{"formula": "MgZn4Te4S", "sg": "I-4", "xc": "DFT-HSE06", "mass per unit volume [g cm⁻³]": 4.952, "avg. NN distance rNN [Å]": 2.536, "lattice constant a [Å]": 9.573, "unit cell dimension c [Å]": 6.062, "mean bond length between the Mg site and its 4 nearest neighbours [Å]": 2.761}
{"formula": "NaLaIn2Cl6", "sg": "R3", "xc": "DFT-PBEsol", "enthalpy of formation [eV/atom]": -1.65}
{"formula": "BaBi", "sg": "P-6m2", "xc": "DFT-PBEsol", "cell volume per atom [Å^3/atom]": 43.8}
{"formula": "ZnSiO3", "sg": "P-1", "xc": "MACE-MPA-0 (machine-learned potential)", "cell volume per atom [Å^3/atom]": 13.0, "observed": "ZnSiO3 (C2/c): volume 11.05 Å³/atom (diffraction)"}
{"formula": "MgTiCuPt", "sg": "I-4m2", "case": "lattice fixed to that of MgTiIrPt", "xc": "AM05", "density of electronic states g(E) within roughly 0.2 eV on either side of the Fermi level [states/eV per atom]": 0.761, "mean Fermi speed [10⁵ m/s]": 2.854}
{"formula": "KB3S5", "sg": "P1", "case": "+1.2% axial strain in the [010] direction", "xc": "evGW0@r2SCAN", "computed Eg [eV]": 4.70}
{"formula": "GaAlNAs", "sg": "R3m", "xc": "rev-vdW-DF2", "remark": "doubtful: it includes the strain energy of another functional's geometry", "enthalpy of formation [eV/atom]": -0.34}
{"formula": "ordered GdInSe2.5S0.5", "sg": "Cm", "xc": "r2SCAN+D3(BJ)", "remark": "without LO-TO splitting", "maximum zone-center phonon frequency (no LO-TO splitting) [cm⁻¹]": 280}
{"formula": "BaSr3SbBr5", "sg": "Imm2", "case": "-1.6% biaxial strain in the (010) plane", "xc": "DFT-r2SCAN", "lattice constant a [Å]": 4.706, "lattice parameter b [Å]": 8.770, "unit cell dimension c [Å]": 17.89, "mass per unit volume [g cm⁻³]": 4.144, "avg. NN distance rNN [Å]": 3.128, "shortest Sb–X distance (X in the first shell) [Å]": 3.218}
{"formula": "CaAgSCl", "sg": "R3m", "xc": "optPBE-vdW", "remark": "doubtful", "mh* (harmonic average over directions) [m_0]": 0.897}
{"formula": "potassium bismuth sulfide", "sg": "P-3m1", "xc": "DFT (LDA)", "computed Eg [eV]": 1.14, "observed": "KBiS2 (R-3m): band gap 1.55 eV (powder, diffuse reflectance)"}
{"formula": "ordered HgS0.25Se0.5Te0.25", "sg": "R3m", "case": "lattice fixed to that of Cd4SSe2Te", "xc": "DFT (LDA)", "computed Eg [eV]": 0.00}
{"formula": "Cd3TiRh4", "sg": "P4/mmm", "xc": "DFT-PBEsol", "cell volume per atom [Å^3/atom]": 15.5}
{"formula": "Ba2HfPdO6", "sg": "Fm-3m", "xc": "BEEF-vdW", "remark": "doubtful", "mh* (harmonic average over directions) [m_0]": 2.881}
{"formula": "Al3P2Sb", "sg": "I-4m2", "case": "-1% biaxial strain in the (001) plane", "xc": "SOGGA", "computed smallest valence-to-conduction band gap at the same k-point [eV]": 1.017}
{"formula": "Na2SiS3", "sg": "Cmc21", "xc": "DFT (LDA)", "cell volume per atom [Å^3/atom]": 22.6}
{"formula": "KTlInBr3", "sg": "Imm2", "xc": "DFT-HSE06", "remark": "doubtful: it includes the strain energy of another functional's geometry", "enthalpy of mixing ΔH_mix from the Immm end members KTl2Br3 and KIn2Br3 [meV/atom]": 0.024}
{"formula": "Nb2MoCo", "sg": "P4/mmm", "xc": "SevenNet-l3i5 (machine-learned potential)", "cell volume per atom [Å^3/atom]": 16.1}
{"formula": "ordered Si1.5Ge0.5C3", "sg": "Cm", "case": "+1.5% (100) biaxial strain", "xc": "DFT-PBEsol", "lowest zone-center optical phonon frequency (negative if imaginary) [cm⁻¹]": 141.0}
{"formula": "In2Ga3AlP6", "sg": "Pmm2", "xc": "PET-MAD-S 1.6 (machine-learned potential)", "enthalpy of formation [eV/atom]": -0.49}
{"formula": "NbHfCN", "sg": "I-4m2", "xc": "DFT-r2SCAN", "mass per unit volume [g cm⁻³]": 10.69, "avg. NN distance rNN [Å]": 2.214, "lattice constant a [Å]": 4.509, "unit cell dimension c [Å]": 9.086, "mean bond length between the Nb site and its 6 nearest neighbours [Å]": 2.263}
{"formula": "Cs4CuAu2Ag", "sg": "Pmm2", "xc": "r2SCAN+SOC", "density of electronic states g(E) within roughly 0.4 eV on either side of the Fermi level [states/eV per atom]": 0.247}
{"formula": "TiWS2Te2", "sg": "P-6m2", "xc": "rVV10", "remark": "without LO-TO splitting", "maximum zone-center phonon frequency (no LO-TO splitting) [cm⁻¹]": 345}
{"formula": "SiSSe", "sg": "C2/m", "xc": "vdW-DF3-opt1", "remark": "doubtful: it relaxed to a cell whose proportions differ from the given one's by over 8%", "computed Eg [eV]": 1.89}